Simulation summary

- lanthanum oxyiodide in P4/nmm: DFT (PBE) theoretical lowest direct band-gap energy E_dir 3.253 eV [measured: band gap 4.82 eV (powder, diffuse reflectance)]
- ScH₂F in P4/mmm, lattice fixed to that of InH₂F: HSE06 hybrid DFT theoretical lowest direct band-gap energy E_dir 3.684 eV
- ordered Ga₀.₁₂₅Al₀.₈₇₅N in Pmm2: HSE06 hybrid DFT theoretical lowest direct band-gap energy E_dir 4.494 eV
- BaSc₂B₂O₇ in R32: DFT (PBE) theoretical lowest direct band-gap energy E_dir 4.268 eV
- Cd₃S₂Se in Cm, biaxial ε_∥ = -1.5%, (100) plane: DFT-LDA theoretical lowest direct band-gap energy E_dir 0.646 eV
- 4H-SiC in P63mc, at 4 GPa: DFT (PBEsol) theoretical lowest direct band-gap energy E_dir 3.255 eV [measured: SiC (cubic, F-43m) at ambient pressure: smallest direct gap 6.0 eV (300 K)]
- ZnCd3O4 in P-43m, +2.25% uniaxial strain along [001]: HSE06 hybrid DFT theoretical lowest direct band-gap energy E_dir 1.190 eV [measured: unstrained ZnCd3O4 (alloy, Fm-3m): optical gap 2.8 eV]
- ordered Hf₀.₅Zr₀.₅SSe, two-dimensional crystal, in-plane ε_xx = ε_yy = +1%: DFT (PBE) theoretical lowest direct band-gap energy E_dir 0.860 eV